Formula; Space group; Case; expt.; Functional; Result
CsSbB2O6; Cc; -; -; r2SCAN+rVV10; volume 13 Å3/atom
CaSc2O4; Fd-3m; no spin; -; r2SCAN meta-GGA; formation enthalpy -3.7 eV/atom
K2MgCdAs2; Ibam; -; -; HSEsol; formation enthalpy -0.6 eV/atom
MnCo3Ge2; P-3m1; -; -; r2SCAN meta-GGA; calculated band gap 0.0 eV
CrBe2; #227; -; CrBe2 (P63/mmc): density 4.34 g/cm³ (X-ray density); r2SCAN meta-GGA; "mass per unit volume 4.07 g/cm3; cohesion energy 3.97 eV/atom"
CoPt2; #71; -; -; r2SCAN meta-GGA; "max. atomic moment 2.21 Bohr magnetons; magnetization 0.76 T; absolute spin polarisation at the Fermi level 29 %; energy gain of the FM state over the most stable alternative spin configuration 64 meV per magnetic atom"
LuAuS2; #166; -; -; r2SCAN meta-GGA; volume 25 Å3/atom
V3AlB2; Pmmn; -; -; r2SCAN meta-GGA; formation enthalpy -0.6 eV/atom
AsF5; #194; -; -; rev-vdW-DF2; magnetization M 0.0 μB per atom
MgZn3Se4; P-4m2; -; -; r2SCAN meta-GGA; formation enthalpy -1.0 eV/atom
Li2CrO3; #160; -; -; r2SCAN+U; magnetization M 0.0 μB per atom
CeOs4B4; #86; -; -; r2SCAN meta-GGA; calculated E_g^dir 0.06 eV
YFe6Ge6; #191; -; -; r2SCAN meta-GGA; formation enthalpy -0.2 eV/atom
LuNi; #141; -; -; r2SCAN meta-GGA; "mass per unit volume 10.49 g/cm3; E_hull (compound itself excluded from the hull) 11 meV/atom; cohesion energy 4.93 eV/atom; density of states at the Fermi level 0.69 per eV per atom"
spinel CdAl2S4; #227; -; -; r2SCAN meta-GGA; magnetization M 0.0 μB per atom
Al(CO3)F; #174; -; -; r2SCAN meta-GGA; magnetization M 0.0 μB per atom
YCl3; #176; -; YCl3 (C2/m): density 2.67 g/cm³, cohesive energy 4.64 eV per atom (heats of formation); r2SCAN+rVV10; "mass per unit volume 3.45 g/cm3; cohesion energy 4.77 eV/atom"
V5IrBe2; #115; -; -; r2SCAN meta-GGA; formation enthalpy -0.3 eV/atom
Lu2(O2)3; #194; -; -; r2SCAN meta-GGA; formation enthalpy -1.8 eV/atom
Zn(OH)2·H2O; Pna21; -; -; r2SCAN+rVV10; "mass per unit volume 3.02 g/cm3; E_hull (compound itself excluded from the hull) 25 meV/atom; cohesion energy 3.64 eV/atom"
Li3AlP2; #72; -; -; G0W0 with the Wannier-Mott model (from r2SCAN); G0W0-BSE energy of the first direct exciton 2.83 eV
Si16Sb8As30Te9; P-3; -; -; r2SCAN+rVV10; "mass per unit volume 4.75 g/cm3; E_hull (compound itself excluded from the hull) 41 meV/atom; cohesion energy 3.46 eV/atom"
SrMo2O7; #15; -; -; r2SCAN meta-GGA; magnetization M 0.0 μB per atom
Ni2F5; #20; -; -; r2SCAN+U; calculated band gap 0.8 eV
Cs2NaI; #166; -; -; HSE06 hybrid DFT; formation enthalpy -0.8 eV/atom
MnF3; #15; -; volume 12.55 Å³/atom (diffraction); r2SCAN+rVV10; volume 12 Å3/atom
Cs3CdH5; #140; -; -; r2SCAN meta-GGA; volume 25 Å3/atom
FeNb2S4; #7; -; -; r2SCAN+rVV10; E_hull (compound itself excluded from the hull) 37 meV/atom
TiIr; P4/mmm; -; -; GGA-PBE; "mass per unit volume 13.20 g/cm3; E_hull (compound itself excluded from the hull) -80 meV/atom; cohesion energy 7.16 eV/atom; density of states at the Fermi level 1.06 per eV per atom"
ThAl4C4; #87; -; -; r2SCAN meta-GGA; volume 13 Å3/atom
Na2AuH3; #166; -; -; GGA-PBE; formation enthalpy -0.2 eV/atom
KSrRu4As4; #123; -; -; r2SCAN meta-GGA; magnetization M 0.0 μB per atom